TiNb3N2 (space group Imm2) by PET-OMat-S (machine-learned potential) → lowest optical phonon at the zone centre (negative if imaginary) 138.8 cm⁻¹
clinopyroxene CaMgSi2O6, uniaxial strain ∥ [010]: -1.5% by rigid-ion Morse (force field) → energy relative to the unstrained cell 1.058 meV/atom, uniaxial stress, positive in tension -2.011 GPa
Ge2SbScSe5 (space group No. 156) by MACE-MPA-0 (machine-learned potential) (remark: doubtful: it includes the strain energy of another functional's geometry) → formation energy -0.62 eV per atom
Ba2SrTi3O9 (space group No. 123), uniaxial strain ∥ [100]: -4.5% by r²SCAN → mean electron effective mass 0.64 electron masses
LaYO3 (space group No. 156), P = 5 GPa by r²SCAN → calculated band gap 4.60 eV
MnBi2S4 (space group No. 166) by rev-vdW-DF2 → volume 23.4 Å³ per atom
CaCdPCl (space group No. 25) by GGA-PBE → calculated band gap 0.00 eV
ordered Ba0.5Sr0.5TiO3 (space group No. 38), under biaxial strain of -1.2% in the (001) plane by rigid-ion Morse (force field) (remark: doubtful) → energy relative to the unstrained cell 4.025 meV/atom, mean in-plane stress, positive in tension -4.396 GPa
Fe2NiNO (space group No. 107), under biaxial strain of -1.6% in the (100) plane by GGA-PBE → net magnetic moment 1.36 μB per atom
Co4GeTi (space group No. 187), P = 5 GPa by SevenNet-l3i5 (machine-learned potential) → volume 11.5 Å³ per atom
GaS (space group No. 194), atoms initially in the NiAs-type arrangement by r2SCAN+D3(BJ) (remark: doubtful: it includes the strain energy of another functional's geometry) → energy relative to the P63mc structure 333.2 meV/atom
ordered Sc0.5In0.5N (space group No. 166) by PET-OMat-S (machine-learned potential) (remark: without LO-TO splitting) → highest zone-center phonon frequency 545 cm⁻¹
GaN, sheet by GFN1-xTB (tight binding) → lowest optical phonon at the zone centre (negative if imaginary) 141.7 cm⁻¹
Sn11VO24 (space group Pmm2) by r²SCAN (remark: doubtful: it includes the strain energy of another functional's geometry) → formation energy -1.75 eV per atom
Ti2ZrS3Se3 (space group No. 156) by r²SCAN (remark: doubtful) → density of states within about 0.2 eV of the Fermi level 0.141 states/eV per atom
InCu7O4 (space group C2/m), +2.25% biaxial strain in the (001) plane, other dimensions held by MACE-MPA-0 (machine-learned potential) → energy relative to the unstrained cell 5.848 meV/atom, mean in-plane stress, positive in tension 2.707 GPa
RuNiAl2 (space group No. 123), uniaxial strain ∥ [001]: +3.6% by DFT-LDA → volume 12.4 Å³ per atom
ZnAg6Cl8 (space group No. 225) by GGA-PBEsol → hole mass (harmonic mean over directions) 0.656 m_e
ScAlN2 (space group P3m1), on the lattice of InAlN2 by rSCAN → calculated smallest direct gap 3.422 eV
α-Ca2SiO4 (space group No. 164) by r²SCAN → volume 13.0 Å³ per atom [experiment: Ca2SiO4 (P21/c): volume 12.32 Å³/atom (diffraction)]
ordered Al0.5Ga0.5Sb (space group No. 123) by GGA-PBEsol (remark: without LO-TO splitting) → highest zone-center phonon frequency 210 cm⁻¹
BiVO4 (space group No. 65) by PET-MAD-S 1.6 (machine-learned potential) → shear modulus (Hill average) 60.86 GPa, Young's modulus (Hill average) 161.6 GPa
gamma-SnF2 by SevenNet-l3i5 (machine-learned potential) → formation energy -2.32 eV per atom [experiment: SnF2 (monoclinic, C2/c): formation enthalpy -2.24 eV/atom]
InBSb2 (space group R3m) by r2SCAN+D3(BJ) → density of states within about 0.2 eV of the Fermi level 0.170 states/eV per atom, mean Fermi velocity 4.295 10⁵ m/s